Simulation summary

As measured, unstrained Cr0.25Pt0.75 (Pm-3m) has a saturation moment per atom of 0.63 μB (spontaneous magnetization). We ran DFT (PBEsol) on L12 CrPt3 (Pm-3m) (-1.5% biaxial strain in the (110) plane) and found that its net spin moment is 0.66 μ_B/atom.
When Ag8In3Sn (R3m) is calculated with SG4, the formation energy is 0.00 eV per atom.